DFT results

* W3VGeSi7 in Cm: DFT (PBEsol) volume per atom 13 Å3/atom
* Ti4Pt3NiGe4 in R3m, biaxial ε∥ = +3%, (0001) plane: PET-OMat-S (machine-learned potential) volume per atom 18 Å3/atom
* Ti3Ge2Si in P63/mmc: DFT (PBE) volume per atom 17 Å3/atom
* SrIn2Ag in P4/mmm, -1.5% uniaxial strain along [100]: PET-OMat-S (machine-learned potential) volume per atom 26 Å3/atom
* PbCl2 in Fm-3m, +1.5% uniaxial strain along [110]: r2SCAN meta-GGA volume per atom 29 Å3/atom [experimental value: unstrained PbCl2 (Pnma): volume 25.91 Å³/atom (diffraction)]
* TiAlO3 in R3c: r2SCAN meta-GGA volume per atom 10 Å3/atom
* NbIr3 in Pm-3m, at 7.5 gigapascals: DFT (PBE) volume per atom 15 Å3/atom [experimental value: NbIr3 (Pm-3m) at ambient pressure: volume 14.72 Å³/atom (diffraction)]
* Y6MnCoSn in Immm: DFT (PBE) volume per atom 26 Å3/atom
* Bi2P2Se3 in R-3m: PET-MAD-S 1.6 (machine-learned potential) (remark: doubtful: it relaxed to a cell whose proportions differ from the given one's by over 8%) volume per atom 26 Å3/atom
* La3In in P63/mmc: DFT (PBEsol) volume per atom 31 Å3/atom [experimental value: La3In (Pm-3m): volume 32.88 Å³/atom (diffraction)]
* PtNiGeSi in Pmn21, +1.5% axial strain in the [010] direction: PET-OMat-S (machine-learned potential) volume per atom 15 Å3/atom
* cubic perovskite AlBiO3: DFT (PBEsol) volume per atom 11 Å3/atom
* BaSrCd4Si4 in Cm: PET-OMat-S (machine-learned potential) volume per atom 24 Å3/atom
* ordered Mo0.75W0.25S2 in Pmm2, biaxial ε∥ = +0.8%, (010) plane: CHGNet 0.3.0+D3(BJ) (machine-learned potential) volume per atom 18 Å3/atom
* RuAs4 in P21/c, +2% biaxial strain in the (100) plane: PET-MAD-S 1.6 (machine-learned potential) volume per atom 19 Å3/atom
* L12 Pt3Al: DFT (PBEsol) volume per atom 15 Å3/atom
* 2H-WSe2 in P63/mmc, +1% biaxial strain in the (0001) plane: DFT-LDA volume per atom 20 Å3/atom [experimental value: unstrained WSe2 (P63/mmc): volume 20.26 Å³/atom (diffraction)]
* TaNb4VN6 in P4/mmm, at 2.5 gigapascals: DFT (PBEsol) volume per atom 10 Å3/atom
* RuCoSi4 in R-3m, at 20 gigapascals: DFT (PBEsol) volume per atom 12 Å3/atom
* RuTiS4 in Cmmm: PET-OMat-S (machine-learned potential) volume per atom 19 Å3/atom
* PtCu5 in Cmmm, +1% axial strain in the [001] direction: DFT (PBEsol) volume per atom 12 Å3/atom
* YTaO4 in P-4m2: DFT (PBE) volume per atom 12 Å3/atom [experimental value: YTaO4 (P2/c): volume 12.22 Å³/atom (diffraction)]
* Cu3AsSe3 in R3c: SevenNet-l3i5+D3(BJ) (machine-learned potential) volume per atom 19 Å3/atom
* 2H-LiNbS2, -1.2% axial strain in the [11-20] direction: CHGNet 0.3.0 (machine-learned potential) volume per atom 16 Å3/atom [experimental value: unstrained LiNbS2 (P63/mmc): volume 15.49 Å³/atom (diffraction)]